Computed values

Li8IrO6 [R-3], under an applied pressure of 2.5 GPa | WC | net moment: 0.1 μB per atom
Nb6AlSb [Pm-3] | DFT-PBEsol | volume: 17 Å³ per atom
GeBi2Sb2Te7 [P-3m1], ε_biax = +1.5% in the (0001) plane | rev-vdW-DF2 | energy relative to the unstrained cell: 2.800 meV/atom | mean in-plane stress, positive in tension: 0.985 GPa
NiAs-type niobium monosulfide, ε_biax = +3% in the (0001) plane | CHGNet 0.3.0 (machine-learned potential) | energy relative to the unstrained cell: 10.28 meV/atom | mean in-plane stress, positive in tension: 2.698 GPa
In2GaAlAs3P [Cm], +2.4% (001) biaxial strain, out-of-plane dimension fixed | PBE0@PBE | computed smallest direct gap: 1.547 eV
rock-salt SrSe [Fm-3m], +3% biaxial strain in the (001) plane | PBE0 | computed band gap: 4.2 eV [observed: unstrained SrSe (NaCl type, Fm-3m): band gap = 3.81 eV (single crystal, 2 K, indirect, X conduction band to Gamma valence band)]
Nb2CN [Pmm2], ε_biax = +2% in the (100) plane | DFT-PBE | lattice constant a: 2.852 Å | lattice constant b: 3.075 Å | lattice constant c: 5.307 Å | density: 7.559 g/cm³ | mean distance to the nearest neighbour: 2.264 Å | shortest distance from N to its first shell of neighbours: 2.273 Å
rhombohedral lanthanum aluminate | DFT (r2SCAN) | volume: 11 Å³ per atom [observed: volume = 10.85 Å³/atom (diffraction)]
KF [Fm-3m], +2% uniaxial strain along [001] | PBE+D3(BJ) | energy relative to the unstrained cell: 1.429 meV/atom | uniaxial stress, positive in tension: 1.154 GPa
SrAl2SnO6 [R32] | DFT-PBEsol | energy of formation: -2.6 eV per atom
PdTaNbSe6, freestanding sheet, fixed PdTaNbS6 cell | DFT-PBE | work function: 5.0 eV
NiCu [R-3m], fixed IrCu cell | DFT-PBEsol | mean distance to the nearest neighbour: 2.617 Å | mean distance from the Ni site to its 12 nearest neighbours: 2.639 Å
CoZnTe2 [P-4m2], -1.5% biaxial strain in the (001) plane | DFT-PBEsol | highest zone-centre vibration of the computed cell: 245.3 cm⁻¹ | largest spin moment on one atom: 1.561 μB | energy relative to the unstrained cell: 2.157 meV/atom | mean in-plane stress, positive in tension: -0.910 GPa
CoFe [P21/m] | MEAM (force field) | volume: 11 Å³ per atom [observed: CoFe (Pm-3m): volume = 11.66 Å³/atom (diffraction)]
TaNiAl2 [I-4m2] | DFT-PBE | lattice constant a: 3.808 Å | lattice constant c: 8.167 Å | density: 8.235 g/cm³ | mean distance to the nearest neighbour: 2.692 Å | shortest distance from Ta to its first shell of neighbours: 2.692 Å | longest distance from Ta to its first shell of neighbours: 2.792 Å
BaPbHf2O6 [P4/mmm] | DFT-PBEsol | energy of formation: -3.1 eV per atom
platinum disulfide, freestanding sheet | PET-OMAD-S (machine-learned potential) | lowest optical phonon at the zone centre (negative if imaginary): 299.7 cm⁻¹
monoclinic tungsten trioxide [P21/c] | PET-OMAD-S (machine-learned potential) | volume: 14 Å³ per atom [observed: volume = 13.24 Å³/atom (diffraction)]
In2ScBN4 [Cm] | DFT-PBEsol (remark: doubtful) | energy of formation: -0.4 eV per atom
PtCu3Al6 [Pm] | DFT-PBEsol | energy of formation: -0.4 eV per atom
CdBe2Ge2 [P4/nmm] | DFT-PBE | computed band gap: 0.0 eV
Ga3AlAs3Sb [Cm], strained +3.6% in shear between [010] and [100] | DFT-PBEsol | mean distance to the nearest neighbour: 2.470 Å | shortest distance from As to its first shell of neighbours: 2.433 Å | longest distance from As to its first shell of neighbours: 2.497 Å
tetraindium tritelluride [R-3m] | r2SCAN+rVV10 | density: 6.663 g/cm³ | mean distance to the nearest neighbour: 3.062 Å | lattice constant a: 4.324 Å | lattice constant c: 38.88 Å | mean distance from the In site to its first shell of neighbours: 3.099 Å
HfO2 [Pca21], +2% biaxial strain in the (001) plane | SCAN | mean electron mass: 1.92 electron masses